{"formula": "ordered InTe₀.₅S₀.₅", "case": "nanosheet", "xc": "GGA-PBEsol", "IP [eV]": 5.27}
{"formula": "Ge2SSe", "sg": "P21/m", "case": "sheet, 3 layers", "xc": "rev-vdW-DF2", "IP [eV]": 4.88, "lab value": "Ge2SSe (alloy, Pnma): ionisation energy 5.6 eV (XPS)"}
{"formula": "zinc-blende BiGa", "sg": "F4̄3m", "case": "(110) surface, 9.0 Å thick film", "xc": "r²SCAN", "IP [eV]": 4.19}
{"formula": "Si₃Ge₂Sn", "sg": "Imm2", "case": "(100) surface, 4.1 Å film with H-terminated surfaces", "xc": "HSE06", "IP [eV]": 5.29}
{"formula": "wurtzite MgTe", "case": "(101̄0) surface, 4.0 Å thick film", "xc": "HSE06@PBE", "IP [eV]": 6.32}
{"formula": "ordered In₀.₂₅Ga₀.₅Al₀.₂₅P", "sg": "Cm", "case": "(010) surface, 5.9 Å thick film", "xc": "PBE0@PBE", "IP [eV]": 6.23}
{"formula": "TaAgS₃", "sg": "Cmcm", "case": "(110) surface, 9.9 Å thick film", "xc": "rev-vdW-DF2", "IP [eV]": 5.69}
{"formula": "Pt3SSe5", "case": "sheet", "xc": "HSEsol", "remark": "doubtful", "IP [eV]": 6.46}
{"formula": "AlInO₃", "sg": "Cc", "case": "(010) surface, 6.1 Å thick film", "xc": "PBE+D3", "IP [eV]": 6.37}
{"formula": "Ga2SeS", "sg": "R3m", "case": "sheet, 1 layer", "xc": "LDA", "remark": "doubtful", "IP [eV]": 5.97}
{"formula": "zinc-blende AlN", "case": "(110) surface, 10.8 Å thick film", "xc": "RPBE", "IP [eV]": 5.44, "lab value": "AlN (P63mc): ionisation energy 9.5 eV (air-exposed epitaxial film, unchanged after sputter and anneal, synchrotron ARUPS)"}
{"formula": "ordered Al₀.₅Ga₀.₅As", "sg": "Cm", "case": "(010) surface, 6.0 Å thick film", "xc": "PBE+D3(BJ)", "IP [eV]": 5.24}
{"formula": "α-SnO", "sg": "P4/nmm", "case": "nanosheet, 3-layer", "xc": "PBE+D3(BJ)", "IP [eV]": 4.29, "lab value": "SnO (P4/nmm): ionisation energy 4.65 eV (film, p-type, measured in air, photoelectron spectroscopy in air)"}
{"formula": "ordered W₀.₅Mo₀.₅S₂", "sg": "C2/m", "case": "nanosheet, 3-layer", "xc": "PBE+D3(BJ)", "IP [eV]": 5.22}
{"formula": "MgO", "sg": "Fm-3m", "case": "(001) surface, 12.6 Å film", "xc": "r²SCAN", "IP [eV]": 5.45, "lab value": "MgO (Fm-3m): ionisation energy 9.1 eV (UPS)"}
{"formula": "alpha-Ge", "case": "(111) surface, 19.7 Å film with H-terminated surfaces", "xc": "PBE+D3", "IP [eV]": 4.35}